[GGA-PBEsol] Hg2Zn5S4Se3 (R3m): stiffness matrix element C44 = 21.10 GPa, Poisson's ratio from the Hill-averaged bulk and shear moduli = 0.333, longitudinal sound speed in the polycrystalline material = 4.095 km s⁻¹, transverse sound velocity v_t of the polycrystalline aggregate = 2.049 km s⁻¹, θ_D from the mean sound velocity = 243.5 K
[PET-OMAD-S (machine-learned potential)] Ga2In4N3As3 (Pmm2): Voigt–Reuss–Hill shear modulus = 34.47 GPa, VRH Young's modulus = 91.51 GPa, Poisson's ratio from the Hill-averaged bulk and shear moduli = 0.328, theoretical Vickers hardness (H_v, empirical model) = 5.204 GPa, longitudinal sound speed in the polycrystalline material = 4.683 km s⁻¹, transverse sound velocity v_t of the polycrystalline aggregate = 2.371 km s⁻¹
[vdW-DF3-opt2] AsSeBr (P21/m): V/N = 26.5 Å^3/atom
[SevenNet-0+D3(BJ) (machine-learned potential)] ordered SnS1.5Te0.5 (P-3m1): V/N = 23.8 Å^3/atom
[HSE06+D3] C2H6Zn (P21/c), pressure: 2 GPa: V/N = 8.5 Å^3/atom
[r2SCAN+rVV10] MgSnSeTe (P63mc) (remark: doubtful): effective mass of electrons = 0.43 m₀
[HSE] CdPd (Pnma): calculated bandgap = 0.00 eV
[HSE12] SnZnAg2S2Se2 (Fmm2): effective mass of electrons = 0.15 m₀
[MACE-MPA-0 (machine-learned potential)] CuSr2 (Pnnm): Voigt–Reuss–Hill shear modulus = 9.25 GPa, VRH Young's modulus = 23.82 GPa, Poisson's ratio from the Hill-averaged bulk and shear moduli = 0.287, longitudinal sound speed in the polycrystalline material = 3.085 km s⁻¹, transverse sound velocity v_t of the polycrystalline aggregate = 1.685 km s⁻¹, θ_D from the mean sound velocity = 162.8 K
[r²SCAN] Cd2PbS2Te (I-4m2): lowest optical-branch frequency at the BZ center (negative for an imaginary mode) = 16.28 cm⁻¹
[AM05] silver(III) oxide (Fdd2), uniaxial [001] strain of +3%: strain energy E_s = 0.795 meV per atom, σ_uniaxial (tensile > 0) = 0.890 GPa
[r²SCAN] zinc-blende BP (F-43m), -3.6% uniaxial strain along [001]: V/N = 11.4 Å^3/atom; vs experimental value: unstrained BP (F-43m): volume 11.68 Å³/atom (diffraction)
[r²SCAN] zinc blende ZnO, uniaxial [001] strain of +4.5%: κ_l,avg (300 K) = 52.96 W m⁻¹ K⁻¹, phonon thermal conductivity perpendicular to the c-axis at room temperature = 52.29 W m⁻¹ K⁻¹, lattice thermal conductivity parallel to c (300 K) = 54.31 W m⁻¹ K⁻¹, average lattice thermal conductivity of the isotopically pure crystal at room temperature = 59.19 W m⁻¹ K⁻¹; vs experimental value: unstrained ZnO (P63mc): thermal conductivity 0.6 W/(cm K), thermal conductivity 54 W/(m K) (single crystal, along c, 300 K); unstrained ZnO (wurtzite, P63mc): thermal conductivity 60 W/(m K) (in the basal plane)
[HSE] Zn2LaMg2 (I4/mmm), -3% biaxial strain parallel to (110), zero out-of-plane strain: calculated bandgap = 0.00 eV
[MS-PBEl] rutile-type zirconium dioxide, +3% biaxial strain parallel to (001), zero out-of-plane strain: strain energy E_s = 26.63 meV per atom, mean in-plane normal stress in the tension-positive convention = 10.47 GPa
[DFT-LDA] LuSc2InN4 (Pmmm) (remark: doubtful: it includes the strain energy of another functional's geometry): formation energy from the elements = -1.63 eV per atom